Calculated properties

* rhombohedral TiMn2B6 in R-3m: DFT (PBE) lattice parameter a 5.186 angstrom, c-axis length 9.245 angstrom, density 5.151 g/cm3, average nearest-neighbor distance 1.917 angstrom
* tetragonal Pt2CuAl in P4/mmm, ε = +3% along [110], all other strain components zero: DFT (PBE) density of states within about 0.2 eV of the Fermi energy 0.197 states/eV per atom, average Fermi velocity 5.952 10⁵ m/s, E_strain 11.59 meV per atom, uniaxial normal stress (compression negative) 8.418 GPa
* alpha-molybdenum diboride in P6/mmm: DFT-LDA density of states within about 0.4 eV of the Fermi energy 0.490 states/eV per atom
* hexagonal NiPt in P-6m2, lattice fixed to that of NiAg: DFT-LDA average nearest-neighbor distance 2.643 angstrom, mean bond length between the Pt site and its 12 nearest neighbours 2.650 angstrom
* monoclinic Zn2GeSiN4 in Pc: DFT (PBE) volume per atom 11.1 Å3/atom
* GeBi2Se2Te2, sheet, -2% uniaxial strain in its plane, at right angles to a shortest lattice vector: PET-OMAD-S (machine-learned potential) E_strain 1.523 meV per atom, 2D uniaxial stress σ (positive in tension) -1.157 N/m
* Sc2InY2N5 in R-3m: PET-OMat-S (machine-learned potential) second-order elastic constant C44 97.31 GPa, polycrystalline Poisson's ratio ν (Hill average) 0.235, speed of sound (longitudinal, polycrystalline) 7.389 km/s, isotropic aggregate VS 4.348 km/s, Debye temperature derived from elastic moduli 608.8 K
* rhombohedral Ti2CN in R-3m: r2SCAN meta-GGA volume per atom 9.8 Å3/atom
* orthorhombic GeSiO4 in P21212, (100) biaxial strain, ε = +2.4%: DFT (PBEsol) E_strain 15.26 meV per atom, mean in-plane stress σ∥ (positive = tensile) 12.07 GPa
* hexagonal MnIn2TiO6 in P-6m2, ε = -3% along [11-20], all other strain components zero: DFT-LDA magnetization M 0.34 μ_B/atom
* orthorhombic HfVTi2O8 in Cmmm, -1.6% [100] uniaxial strain: SevenNet-0 (machine-learned potential) volume per atom 11.1 Å3/atom
* B2 nickel monoaluminide, +1.2% [001] uniaxial strain: EAM (force field) volume per atom 11.4 Å3/atom [expt.: unstrained NiAl (Pm-3m): volume = 11.96 Å³/atom (diffraction)]
* trigonal TaMo3S5Se3 in P3m1: HSE06 hybrid DFT (remark: doubtful) magnetization M 0.00 μ_B/atom
* SnGeSe2, 2D sheet, uniaxially strained in-plane by +1.6%, normal to a shortest lattice vector: GLLB-SC (remark: doubtful: the k-points may have missed a band edge, or a crossing of bands) computed direct band gap 1.753 eV
* TiVCN in P3m1: PET-OMat-S (machine-learned potential) formation energy per atom -0.78 eV atom⁻¹
* tetragonal Hf2AgCd in P4mm: DFT (PBEsol) formation energy per atom -0.14 eV atom⁻¹
* monoclinic Zr3NbMo2N6 in Cm: r2SCAN meta-GGA density of states within about 0.4 eV of the Fermi energy 0.231 states/eV per atom
* trigonal Hg2SeTe in P3m1, +3% [11-20] uniaxial strain: Stillinger-Weber (force field) (remark: without LO-TO splitting) highest Γ-point phonon frequency 205 1/cm
* TaSbO5 in I4mm: PET-MAD-S 1.6 (machine-learned potential) lowest zone-centre optic mode frequency (negative when imaginary) -160.3 1/cm
* orthorhombic MgCd2PbO4 in Amm2: MACE-MPA-0 (machine-learned potential) formation energy per atom -1.46 eV atom⁻¹
* rhombohedral LuFeCrO4 in R3m, +3.6% [0001] uniaxial strain: DFT (PBE) average transverse strain -0.999 %
* NaCl-type lanthanum monosulfide: DFT (PBEsol) density 5.801 g/cm3, average nearest-neighbor distance 2.903 angstrom, lattice parameter a 5.806 angstrom, mean bond length between the S site and its 6 nearest neighbours 2.903 angstrom [expt.: density = 5.75 g/cm³ (cubic), a = 5.85 Å]
* Cr3CoS4Br4, 2D sheet, uniaxial ε = -1.2% along the shortest lattice translation: DFT (PBEsol) largest on-site spin moment 2.643 Bohr magnetons, E_strain 1.524 meV per atom, 2D uniaxial stress σ (positive in tension) -1.455 N/m
* LaTiAl2O6 in I-42m: DFT (PBE) largest on-site spin moment 1.025 Bohr magnetons
* trigonal WGeC2 in P3m1: DFT (PBE) density of states within about 0.4 eV of the Fermi energy 0.335 states/eV per atom
* tetragonal WN (tungsten mononitride) in I4/mmm: rev-vdW-DF2 volume per atom 11.8 Å3/atom [expt.: WN (P-6m2): volume = 10.23 Å³/atom (diffraction)]
* rhombohedral BiAlO3, (0001) biaxial strain, ε = -3%: revPBE computed electronic band gap 2.91 eV
* tetragonal CsMn2P2 in I4/mmm, (001) biaxial strain, ε = +1.6%: DFT-LDA volume per atom 20.2 Å3/atom [expt.: unstrained CsMn2P2 (I4/mmm): volume = 23.87 Å³/atom (diffraction)]
* monoclinic CaMn5O8 in C2: r2SCAN meta-GGA magnetization M 0.36 μ_B/atom
* In4Se3S, 2D sheet, under an in-plane biaxial strain of +0.8%: PET-OMat-S+D3(BJ) (machine-learned potential) E_strain 0.930 meV per atom, avg. in-plane σ2D (tension > 0) 0.529 N/m
* GeSSe, 2D sheet: HSEsol (remark: doubtful) EA 5.87 eV
* perovskite KTO, (001) biaxial strain, ε = -2%: DFT (PBEsol) volume per atom 12.2 Å3/atom [expt.: unstrained KTaO3 (Pm-3m): volume = 12.69 Å³/atom (298 K, diffraction)]